First-principles data

Experiment gives Zn2Zr (Fd-3m) a volume of 16.86 Å³/atom (diffraction). Within HSE06, Zn2Zr (space group P6_3/mmc, #194) is found to have a volume of 17.1 Å³ per atom.
Within HSE06, MnBaK2Br6 (space group P-3m1, #164) is found to have a volume of 41.1 Å³ per atom.
As measured, BeO (P63mc) has a volume of 6.90 Å³/atom (diffraction). Within PET-MAD-S 1.6 (machine-learned potential), BeO (space group I4/m) is found to have a volume of 7.9 Å³ per atom.
SnGe9 (space group Cm, #8) was studied in r2SCAN, where its volume equals 24.0 Å³ per atom.
Ba4SiGeS4Se4 (space group Pm) was studied in MACE-MPA-0 (machine-learned potential), where its volume equals 30.5 Å³ per atom.
In the lab, NbInO4 (P2/c) shows a volume of 11.96 Å³/atom (diffraction). NbInO4 (space group F-43m, #216) was studied in SevenNet-0 (machine-learned potential), where its volume equals 30.6 Å³ per atom.
Within PBEsol, ZnMg3Se4 (space group R-3m, #166) is found to have a volume of 19.7 Å³ per atom.
Experimentally, InSc3 (P63/mmc) has a volume of 23.13 Å³/atom (diffraction). Within HSE06, Ni3Sn-type InSc3 is found to have a volume of 23.4 Å³ per atom.
Within SevenNet-l3i5 (machine-learned potential), Cu4Tl2KRbTe4 (space group C2/m, #12) is found to have a volume of 29.6 Å³ per atom.
Within SG4, Au2CuSn (space group R3m) is found to have a volume of 18.4 Å³ per atom.
Within r2SCAN+D3(BJ), NbZrGe2Sb2 (space group P4mm, #99) is found to have a volume of 19.8 Å³ per atom.
Within BLYP, Sr2CaAg3 (space group P4/mmm) is found to have a volume of 29.7 Å³ per atom.
Within r2SCAN+SOC, TiScB4 (space group P6/mmm, #191) is found to have a volume of 9.2 Å³ per atom.
Bi3CdN (space group Pm-3m, #221) was studied in TM, where its volume equals 23.9 Å³ per atom.
AlKSe2 (space group I-42d, #122) was studied in PET-OMAD-S (machine-learned potential), where its volume equals 28.2 Å³ per atom.
Within PBEsol, TaLa2NaO6 (space group P2_1/c, #14) (+2% [100] uniaxial strain) is found to have a volume of 13.8 Å³ per atom.